Simulation summary

## tetragonal TiO₂ (space group P4₂/nmc, No. 137)
GW (G0W0@PBE) results
computed lowest direct bandgap: 3.951 eV
expt.: TiO2 (anatase, I41/amd): smallest direct gap 3.5 eV

## SiGe (space group P3m1)
LDA results
computed lowest direct bandgap: 0.209 eV

## Al2PCl2Br (space group P2/m)
HSE06 results
computed lowest direct bandgap: 2.717 eV

## β-Si3N4 (space group P63/m)
r2SCAN+D3(BJ) results
computed lowest direct bandgap: 5.167 eV
expt.: Si3N4 (cubic spinel, Fd-3m): band gap 4.8 eV (powder, soft X-ray absorption and emission spectroscopy)

## trigonal InScN₂ (space group P3m1, No. 156)
LAK results
computed lowest direct bandgap: 1.967 eV

## orthorhombic V₃GeTe₅Se (space group Fmm2, No. 42)
PBE0 results
computed lowest direct bandgap: 1.488 eV

## monoclinic W₂S₃Se (space group Cm, No. 8), -1.5% uniaxial strain along [010], other dimensions held
PBE+D3(BJ) results
computed lowest direct bandgap: 1.448 eV

## tetragonal LiO₄I (space group I4₁/a, No. 88)
GW (G0W0@PBE) results
computed lowest direct bandgap: 4.949 eV

## trigonal Se, +2.4% biaxial strain in the (0001) plane, other dimensions held
LDA results
computed lowest direct bandgap: 0.442 eV
expt.: unstrained Se (P3221): smallest direct gap 1.95 eV (at an unstated temperature)

## rhombohedral In₃AlO₆ (space group R3, No. 146), +2.4% biaxial strain in the (0001) plane, other dimensions held
PBE results
computed lowest direct bandgap: 1.335 eV

## monoclinic Sn₃GeSi₂N₈ (space group Pm, No. 6), +1.5% uniaxial strain along [010]
HSE06@PBE results
computed lowest direct bandgap: 2.293 eV

## monoclinic Ge₄SSe₃ (space group Pm, No. 6)
HSE06@PBE results
computed lowest direct bandgap: 1.593 eV

## Sc2In3Ga3O12 (space group R3), on the lattice of Sc2Al3In3O12
RPBE results
computed lowest direct bandgap: 3.092 eV

## orthorhombic ScInAlGaN₄ (space group Imma, No. 74), +1.6% biaxial strain in the (010) plane
PBEsol results
computed lowest direct bandgap: 1.987 eV

## BiSbS₃, 2D sheet
r2SCAN+D3(BJ) results
computed lowest direct bandgap: 1.560 eV

## rhombohedral Be₃ZnSSe₃ (space group R3m, No. 160)
LDA results
computed lowest direct bandgap: 2.488 eV

## scheelite-type AgTcO₄ (space group I4₁/a, No. 88), +1% uniaxial strain along [001]
HSE06 results
computed lowest direct bandgap: 2.943 eV

## PbSrHfTiO6 (space group Pmm2), on the lattice of BaSrHfTiO6
HSE06 results
computed lowest direct bandgap: 4.424 eV

## trigonal Al₅InN₆ (space group P31m, No. 157)
HSE06@PBE results
computed lowest direct bandgap: 4.347 eV

## SnGe4Se2Te3 (space group I4mm)
HSE06 results
computed lowest direct bandgap: 0.718 eV

## Bi₂SeTe₂, 2D sheet, -1% uniaxial strain in its plane, at right angles to a shortest lattice vector
r2SCAN results
computed lowest direct bandgap: 1.563 eV

## cubic perovskite LaAlO₃
HSE06@PBE results
computed lowest direct bandgap: 5.345 eV
expt.: LaAlO3 (R-3c): band gap 5.6 eV (single crystal, optical measurement)

## orthorhombic GeS (space group Cmcm, No. 63), on the lattice of SnS
rev-vdW-DF2 results
computed lowest direct bandgap: 1.258 eV
expt.: unstrained GeS (Pnma): smallest direct gap 1.6 eV (single crystal, room-temperature absorption)

## hexagonal InAlS₃ (space group P6₃/mmc, No. 194)
HSE06@PBE results
computed lowest direct bandgap: 2.213 eV